DFT results

Within r2SCAN+rVV10, rhombohedral Hg (20-25) is found to have a surface energy σ of 0.52 J/m2.
Within DFT-r2SCAN, Ne_i in Hf5ZrC4 (#12) is found to have an Eb of one added Ne atom of -4.22 eV, a relaxation volume Ω_rel of an interstitial neon atom of 8.9 Å^3 and a difference in total cell magnetic moment (with minus without one interstitial Ne atom) of 0.00 Bohr magnetons.
Within DFT-r2SCAN, Ta8Fe (I4/mmm) is found to have a volume per atom of 17.3 Å³ per atom.
Within r2SCAN, against HSE06's band edges, Te_S in CuSCN (#186) is found to have an acceptor ionisation energy (EA − EV) of 2.62 eV and an ionization energy of the deepest defect level, measured from the nearer band edge of 0.58 eV.
Zr2N (#141) was studied in DFT-r2SCAN, where its particle elongation (Gibbs–Wulff construction) equals 1.02, its flatness of the minimum-surface-energy crystal shape equals 1, its largest {hkl} Wulff area fraction equals 45 %, its area-averaged γ of the equilibrium crystal shape (ECS) equals 1.975 J/m2, its formation energy of a 5 nm nanoparticle equals -1.106 eV per atom and its equilibrium crystal shape (ECS) sphericity Ψ equals 0.90.
Y2ZrCo2 (114) (#71) was studied in DFT-r2SCAN, where its work function φ equals 3.17 eV.
Within derived from HSE06, and from the study of doping limits (r2SCAN+rVV10, against HSE06's band edges), Ag2CdSnTeSe3 (#8) is found to have a doping-limit window width of 0.60 eV.
Within band alignment in G0W0 (on r2SCAN's bands), cubic CaTa2O6 (100) (remark: the crystal distorts in a learned potential) is found to have a G0W0 ionization potential of 8.13 eV and an EA (G0W0, most stable surface) of 3.72 eV.
Within r2SCAN+rVV10, MgZn2-type YTc2 (10-11) is found to have a surface energy σ of 2.25 J/m2.
Within r2SCAN+rVV10, a neutral Te vacancy in MgZnTeSe (I212121) (Te-rich) is found to have an E_f of 3.39 eV.
Within r2SCAN+rVV10, AgCdInSe3 (010) (#20) is found to have a surface energy σ of 0.48 J/m2.
Within the study of a defect (r2SCAN, against HSE06's band edges), H_i in Ca3SiO (#62) is found to have an E_f(defect) at EF = (EV + EC)/2 for the most favorable chemical potentials of 1.01 eV.
Within DFT-HSE06, V3W2O12 (#60) is found to have a theoretical lowest direct bandgap of 0.17 eV.
Within r2SCAN+rVV10, chalcopyrite CuInTe2 is found to have a mass density of 6.04 g cm⁻³, a signed distance to the hull of all other phases (positive above) of -27 meV per atom and an E_coh of 3.28 eV per atom. As measured, it has a density of 6.1 g/cm³ (chalcopyrite) and a cohesive energy of 2.78 eV per atom (heat of atomization).
NaLiTe (100) (#62) was studied in r2SCAN+rVV10 (remark: about 0.9 eV more on a face of like energy), where its χ (semilocal DFT) equals 0.52 eV and its semilocal ionisation potential IP = E_vac − EV equals 3.62 eV.
MoCd11As24 (P2) was studied in DFT-HSE06, where its theoretical E_gap equals 0.36 eV.
Within HSEsol, Mg5Se4S (#71) is found to have a net magnetic moment μ of 0.00 μB per atom.
Within DFT-r2SCAN, the (001) surface of Y2Ni5B4 (C2/m) (no spin) is found to have a work function φ of 2.78 eV.
Within DFT-HSE06, Ba4Hf3O10 (I4/mmm) is found to have a theoretical lowest direct bandgap of 5.31 eV.
CaAg2 (#74) was studied in DFT-r2SCAN, where its enthalpy of formation equals -0.28 eV per atom. In the lab, it shows a formation enthalpy of -72 kJ/mol (by solution calorimetry).
Within DFT-r2SCAN, delta-AuSn (P63/mmc) is found to have a volume per atom of 23.0 Å³ per atom. In the lab, it shows a volume of 22.35 Å³/atom (diffraction).
Within DFT-HSE06, SrZn2O3 (Pmn21) is found to have a theoretical lowest direct bandgap of 3.24 eV.
Within DFT-r2SCAN, In31TiO32 (#107) is found to have a net magnetic moment μ of 0.00 μB per atom.
Within DFT-r2SCAN, Na3AgO2 (#72) is found to have a shear modulus of elasticity of 31 GPa and an elastic modulus (E) of 80 GPa.
Within learned potential, on a structure that it relaxed and DFT didn't, Ti2SiN (10-10) (#194) is found to have a CO adsorption energy from a machine learning potential (structure relaxed with that potential, not DFT) of -0.85 eV.
O_i in WC-type VN was studied in DFT-r2SCAN, where its Eb of one added O atom equals -2.11 eV, its relaxation volume Ω_rel of an interstitial oxygen atom equals 10.5 Å^3 and its difference in total cell magnetic moment (with minus without one interstitial O atom) equals 0.00 Bohr magnetons.
Within DFT-r2SCAN, Ni3RuSi2 (010) (#26) (NM calculation) is found to have a surface energy σ of 2.15 J/m2.
SrCu4In2 (#140) was studied in RPBE (remark: +2.77 eV on another face), where its DFT-RPBE adsorption energy E_ads of C equals 3.60 eV.
Nb4FeP (#124) was studied in DFT-r2SCAN, where its maximum on-site magnetic moment equals 1.83 Bohr magnetons, its μ_0M_s equals 0.16 T, its absolute spin polarisation at the Fermi level equals 1 % and its energy change from FM to the most stable non-FM ordering equals 17 meV per magnetic atom.
SiSe (Cmc21) was studied in DFT-HSE06, where its net magnetic moment μ equals 0.00 μB per atom.
Within DFT-r2SCAN, ZnIn4P4S (10-11) (#160) is found to have a surface energy σ of 0.89 J/m2.
CaZnF4 (I41/a) was studied in HSEsol, where its volume per atom equals 12.4 Å³ per atom. In the lab, it shows a volume of 13.00 Å³/atom (diffraction).